First-principles data

compound, symmetry, system, experiment, method, remark, top zone-centre optical mode [cm-1]
Al3Te4, Fd-3m, -, -, PBE, without LO-TO splitting, 304
hexagonal GaB₃N₂P₂, No. 187, -, -, GFN1-xTB (tight binding), without LO-TO splitting, 930
trigonal ordered MgS₀.₅Se₀.₅, No. 156, -, -, PBEsol, without LO-TO splitting, 331
rhombohedral ZnGeN₂ (zinc germanium nitride), No. 160, "+1.6% (0001) biaxial strain, out-of-plane dimension fixed", "unstrained ZnGeN2 (Pna21): highest zone-centre phonon 785.9 cm⁻¹ (single crystal, polarized micro-Raman)", PBEsol, without LO-TO splitting, 748
orthorhombic ordered W₀.₂₅Mo₀.₇₅S₂, No. 44, -, -, PET-OMat-S+D3(BJ) (machine-learned potential), without LO-TO splitting, 461
β-zirconium nitride chloride, -, 3 GPa, ZrNCl (R-3m) at ambient pressure: highest zone-centre phonon 605 cm⁻¹ (Raman scattering), PBE+D3(BJ), without LO-TO splitting, 612
tetragonal ScPb₂SbO₆, No. 123, -, -, MACE-MPA-0 (machine-learned potential), without LO-TO splitting, 735
trigonal InCuSnBi, No. 156, -, -, PET-OMat-S (machine-learned potential), without LO-TO splitting, 134